- SnAg₂Se₃ in #44: MACE-MPA-0 (machine-learned potential) enthalpy of formation -0.25 eV per atom
- Zn₂BaCs₂Se₄ in #12: AM05 (remark: doubtful: it includes the strain energy of another functional's geometry) enthalpy of formation -1.17 eV per atom
- ordered LaSn₀.₂₅Ge₀.₇₅ in #8: r2SCAN meta-GGA enthalpy of formation -0.90 eV per atom
- InSnTe in R-3m: HSE06 hybrid DFT (remark: doubtful: it includes the strain energy of another functional's geometry) enthalpy of formation -0.29 eV per atom
- LiCsSe in #129: DFT (PBEsol) enthalpy of formation -1.21 eV per atom
- LaAgCdSb2 in P3m1: r2SCAN meta-GGA enthalpy of formation -0.66 eV per atom
- CsZnSbCl6 in P312: r2SCAN meta-GGA enthalpy of formation -1.41 eV per atom
- SnZn₃S₂Se₂ in #65: DFT (PBEsol) enthalpy of formation -0.43 eV per atom
- TiCu2Al in F-43m: r2SCAN meta-GGA enthalpy of formation -0.17 eV per atom
- ZnSbI in #63: HSE06+D3(BJ) enthalpy of formation -0.49 eV per atom
- AuPt2 in C2/m: r2SCAN meta-GGA enthalpy of formation 0.09 eV per atom
- Pd6AgAu3Sb2 in Cm: MS-PBEl (remark: doubtful: it relaxed to a cell whose proportions differ from the given one's by over 8%) enthalpy of formation -0.27 eV per atom
- ordered Sn₀.₁₂₅Si₀.₈₇₅C in #216: DFT (PBEsol) enthalpy of formation -0.08 eV per atom
- AgHg2InSe4 in I-42m: rev-vdW-DF2 enthalpy of formation -0.26 eV per atom
- PbSnSr₂O₆ in #8: BLYP (remark: doubtful: it includes the strain energy of another functional's geometry) enthalpy of formation -1.91 eV per atom
- Na₂KSb in #225: PBEsol+D3(BJ) enthalpy of formation -0.55 eV per atom
- AuSrSb in #187: RPA@r2SCAN enthalpy of formation -0.91 eV per atom
- La₂C₂N₄IBr in #6: r2SCAN meta-GGA enthalpy of formation -1.28 eV per atom
- BaSrCu2Si2 in P-3m1: HSE06 hybrid DFT enthalpy of formation -0.27 eV per atom
- Li₄Cs₂Br₃Cl₃ in #23: HSE06 hybrid DFT enthalpy of formation -1.88 eV per atom
- Ag₄Pd₂Ca in #139: HSE06 hybrid DFT enthalpy of formation -0.27 eV per atom
- Al₂Mo₃Nb₃C₄ in #156: HSE06 hybrid DFT (remark: doubtful: it includes the strain energy of another functional's geometry) enthalpy of formation -0.30 eV per atom
- WTi2VC4 in Pmm2: r2SCAN meta-GGA enthalpy of formation -0.21 eV per atom
- HfSiC₂ in #186: PET-OMAD-S+D3(BJ) (machine-learned potential) enthalpy of formation -0.03 eV per atom
- A15 GaMo₃: DFT-LDA enthalpy of formation -0.21 eV per atom; vs measured: formation enthalpy = -66.4 kJ/mol (powder, high-temperature direct synthesis calorimetry)
- TiTa₂Si₂C₅ in #156: PET-OMAD-S (machine-learned potential) enthalpy of formation -0.06 eV per atom
- Fr2Na3I2Cl3 in Cm: HSE06 hybrid DFT enthalpy of formation -1.77 eV per atom
- TiZr3 in Pmm2: DFT (PBEsol) enthalpy of formation 0.04 eV per atom
- BiTl₃Se₃ in #160: r2SCAN meta-GGA enthalpy of formation -0.43 eV per atom
- Sb2GaN2As in P3m1: HSE06 hybrid DFT enthalpy of formation 0.49 eV per atom
- Ta6Zn2AlIn3 in I4mm: PET-OMAD-S (machine-learned potential) enthalpy of formation 0.06 eV per atom
- Cd₂Cu₂KCsS₄ in #35: HSE06 hybrid DFT enthalpy of formation -0.84 eV per atom